Crystal & Symmetry & Method & Bulk modulus [GPa] & experimental value \\
\hline
rhombohedral HgIn$_4$As$_4$S & R3m & MACE-MPA-0 (machine-learned potential) & 51 & - \\
monoclinic Ti$_2$Au$_3$ & C2/m & DFT-PBEsol & 164 & - \\
cubic ordered PdAl$_{1.75}$In$_{0.25}$ & P$\bar{4}$3m & PET-OMAD-S (machine-learned potential) & 114 & - \\
double perovskite Ba2MgWO6 & Fm-3m & PET-OMAD-S (machine-learned potential) & 129 & bulk modulus = 137 GPa (powder, high-pressure equation of state) \\
orthorhombic CaCdCu$_4$O$_6$ & Pmm2 & DFT-PBEsol & 77 & - \\
triclinic CaTlSbBr$_3$Cl$_3$ & P1 & DFT-PBEsol & 15 & - \\
tetragonal SrYCd$_4$ & I$\bar{4}$m2 & DFT-PBEsol & 48 & - \\
rhombohedral In$_6$GaSb$_2$As$_5$ & R3m & DFT-PBEsol & 53 & - \\
orthorhombic MgTaAu$_2$ & Pmmm & DFT-PBEsol & 137 & - \\
monoclinic ordered In$_{0.4}$Sc$_{0.6}$N & C2/m & PET-MAD-S 1.6 (machine-learned potential) & 191 & - \\
trigonal Nb$_6$CN$_5$ & P$\bar{3}$1m & DFT-PBEsol & 337 & - \\
tetragonal PdCuSbO & P4/nmm & MACE-MPA-0 (machine-learned potential) & 60 & - \\
tetragonal YRu$_2$Ga$_2$B & P4/mmm & SevenNet-l3i5 (machine-learned potential) & 139 & - \\
orthorhombic Mg$_2$CdPt$_3$Zn$_2$ & Immm & DFT-HSE06 & 125 & - \\
cubic lead & Fm$\bar{3}$m & LAK & 32 & bulk modulus = 41 GPa (approximate) \\
Cd3Hg2Te5 & R3m & Stillinger-Weber (force field) & 42 & - \\
tetragonal TaRhCoZn & I$\bar{4}$m2 & DFT-HSE06 & 231 & - \\
Ta6SeS & Pm-3 & DFT-HSE06 & 195 & - \\
orthorhombic ordered In$_{0.4}$Ga$_{0.6}$As & Imm2 & PET-OMat-S (machine-learned potential) & 54 & - \\
Nowotny–Juza lithium zinc phosphide & - & DFT-PBEsol & 71 & - \\
monoclinic AlB$_3$PNAs$_2$ & Cm & GFN1-xTB (tight binding) & 136 & - \\
BaNiSnSb & Cmcm & DFT-PBEsol & 61 & - \\
orthorhombic Ba$_2$Pd$_2$SiGe$_5$ & Amm2 & DFT-PBEsol & 82 & - \\
Ni4Ag & R-3m & EAM (force field) & 125 & - \\